| Formula | Symmetry | Case | Functional | Calculated minimum vertical band gap [eV] | experiment |
|---|---|---|---|---|---|
| baddeleyite (zirconium oxide) | - | - | HSE06@PBE | 5.612 | smallest direct gap 5.3 eV (monoclinic, electron energy loss spectroscopy) |
| orthorhombic ordered Mg0.5Zn0.5O(100) | Pmn2_1 | 4.9 Å thick film | HSE06@PBE | 4.004 | Mg0.5Zn0.5O (alloy, P63mc): band gap 4.5 eV (film) |
| CdCl2 | Pnnm | (001) surface, 9.7 Å film | WC | 2.407 | bulk CdCl2 (R-3m): band gap 6.4 eV (single crystal, near-normal-incidence reflectance) |
| rhombohedral BiSbSe2Te | R3m | 2D form, 3-layer | HSE06 | 0.835 | bulk BiSbSe2Te (tetradymite solid solution, R-3m): band gap 0.3 eV (77 K, scanning tunneling spectroscopy) |
| 3C-carborundum(110) | - | 4.6 Å thick hydrogen-passivated film | HSE06@PBE | 3.870 | bulk SiC (cubic, F-43m): smallest direct gap 6.0 eV (300 K) |
| monoclinic ordered Hf0.5Zr0.5Se2 | C2/m | 2D form, 2-layer | HSE06@PBE | 1.132 | - |
| Cd2AsBr | P3m1 | (11-20) surface, 9.0 Å film | PBEsol | 0.817 | - |
| hexagonal boron nitride (BN) | P-6m2 | 2D form, 3-layer | HSE06 | 5.924 | BN (hexagonal (h-BN), P63/mmc): smallest direct gap 6.4 eV (film, 300 K, photocurrent spectroscopy) |
| α-cristobalite germanium oxide(001) | - | 9.0 Å thick film | PBEsol | 1.999 | bulk GeO2 (rutile, P42/mnm): band gap 4.68 eV |
| hexagonal-diamond germanium(0001) | - | 16.8 Å thick hydrogen-passivated film | HSE06 | 0.530 | - |
| KF | Fm-3m | (110) surface, 5.6 Å film | HSE06@PBE | 6.375 | bulk KF (rocksalt, Fm-3m): band gap 10.9 eV (80 K, direct, Γ15(3/2)-Γ1 interband threshold, optical absorption) |
| tetragonal Na2CuInP2 | P-4m2 | - | HSE06 | 0.792 | - |
| monoclinic Sc2InN3(100) | C2/m | 6.8 Å thick film | PBEsol | 0.943 | - |
| Ga4AlPAs4 | Cm | (010) surface, 7.9 Å film | r2SCAN | 1.594 | - |
| HgMgSeTe | R3m | (11-20) surface, 9.0 Å film | r2SCAN+D4 | 1.751 | - |
| orthorhombic ordered Ga0.5Al0.5As(110) | Pmn2_1 | 3.6 Å thick film | PBE+SOC | 0.309 | - |